Simulation summary

Crystal & Space group & System & Functional & Result & observed \\
\hline
tetragonal ordered MgS0.5Se0.5 & I-4m2 & - & DFT-PBE & lattice constant a 8.260 Å; lattice constant c 11.69 Å & - \\
Mg2Sc & P63/mmc & Cd substituting for Mg, 1 in 16 & DFT-r2SCAN & lattice constant a 3.241 Å; lattice constant c 15.52 Å; mean distance from the doped site to its 12 nearest neighbours 3.198 Å; change in volume per atom -0.644 % & - \\
tetragonal Ti2CN & P4/mmm & - & DFT-PBEsol & lattice constant a 3.001 Å; lattice constant c 4.249 Å; density 5.282 g/cm³; mean distance to the nearest neighbour 2.122 Å; shortest distance between two atoms 2.122 Å & - \\
tetragonal Co3Pt2Ni3 & P4mm & zinc-for-cobalt substitution (next to 4 Co, 4 Ni and 4 Pt), x_Zn = 16.7% & DFT-r2SCAN & lattice constant a 3.641 Å; lattice constant c 7.327 Å; mean distance from the doped site to its 12 nearest neighbours 2.619 Å; change in volume per atom 1.200 % & - \\
rhombohedral Sr2N & R-3m & - & DFT-PBEsol & lattice constant a 3.798 Å; lattice constant c 20.66 Å; density 3.652 g/cm³; mean distance to the nearest neighbour 2.582 Å; shortest distance between two atoms 2.582 Å & a = 3.857, c = 20.696 Å (anti-CdCl2 type, neutron powder diffraction), density = 3.547 g/cm³ (X-ray) \\
alpha-SnS & - & - & rev-vdW-DF2 & lattice constant a 11.35 Å; lattice constant b 4.026 Å; lattice constant c 4.316 Å & a = 11.19, b = 3.98, c = 4.33 Å (295 K, synchrotron powder XRD, on the paper's own axes) \\
half-Heusler ScNiSb & - & - & DFT-PBE & lattice constant a 6.116 Å & a = 6.076 Å (half-Heusler, MgAgAs type, 300 K, powder X-ray diffraction) \\
Heusler FeCo2Ge & - & gold-for-cobalt substitution, 1 out of 16 & DFT-PBE & lattice constant a 5.785 Å; mean distance from the doped site to its 8 nearest neighbours 2.603 Å; change in volume per atom 2.517 % & - \\